Computed values

formula, space group, case, method, calculated E_gap [eV], experiment
Fr2CsK3I6, No. 12, -, HSEsol+SOC, 4.18, -
Y6BiO12, No. 148, "ε = -2.4% along [0001], all other strain components zero", PBEsol, 0.00, -
Ca2Cu3Si, R-3m, on the lattice of Ca2Ir3Si, HISS, 0.00, -
ScZrRh6, No. 123, -, HSE06, 0.00, -
Cs4ZnP2, No. 166, (0001) in-plane biaxial strain of -1.6%, rSCAN, 1.17, -
ScY4N5, No. 87, constrained to the ScIn4N5 lattice, PBEsol, 0.00, -
CdI2-type titanium ditelluride, -, +3% [1-100]/[0001] shear strain, r2SCAN+D3(BJ), 0.00, "unstrained TiTe2 (P-3m1): band gap 0 eV (metallic, no gap)"
Ta2MoWN4, No. 38, -, HSE06, 0.00, -
tristrontium aluminate, No. 139, (001) in-plane biaxial strain of +0.8%, mBJ, 4.03, unstrained Sr3Al2O6 (Pa-3): band gap 6.3 eV
CsHgInBr6, No. 149, -, HSE06, 3.39, -
K2MgGeSe4, No. 121, (110) in-plane biaxial strain of +1.2%, HSE06, 2.92, -
Ca2LaInN, No. 123, -, HSE06, 0.00, -